First-principles data

compound & symmetry & case & method & result & experiment \\
\hline
InGa$_2$AlP$_4$ & #115 & ε_[001] = +1.5%, uniaxial & GW (G₀W₀@PBEsol) & theoretical E$_g$^dir 2.008 eV & - \\
MnSiN$_2$ & #33 & AFM stacking of FM (001) layers & HSE06 hybrid DFT & theoretical E$_g$^dir 3.699 eV; largest atomic spin magnetic moment 4.030 μ_B & - \\
β-quartz SiO$_2$ & - & (0001) in-plane biaxial strain of +2%, no out-of-plane cell relaxation & HSE06@PBE & theoretical E$_g$^dir 7.428 eV & unstrained SiO2 (P42/mnm): optical gap = 8.75 eV (single crystal, 290 K, optical absorption threshold) \\
18R-ZnS & - & - & PBEsol+D3(BJ)+U & theoretical E$_g$^dir 2.617 eV & ZnS (zinc blende, F-43m): band gap = 3.68 eV (direct, bulk) \\
Pb2AlNbO6 & P4/mmm & - & GGA-PBEsol & theoretical E$_g$^dir 0.836 eV & - \\
AlInGa2O6 & P-3m1 & +1.5% biaxial strain in the (10-10) plane & HSE06@PBE & theoretical E$_g$^dir 3.435 eV & - \\
Ag$_3$PO$_3$ & #161 & - & HSE06@PBE & theoretical E$_g$^dir 2.388 eV & - \\
MoAsBr & R3m & at 2 GPa & GW (G₀W₀@PBE) & theoretical E$_g$^dir 1.141 eV & - \\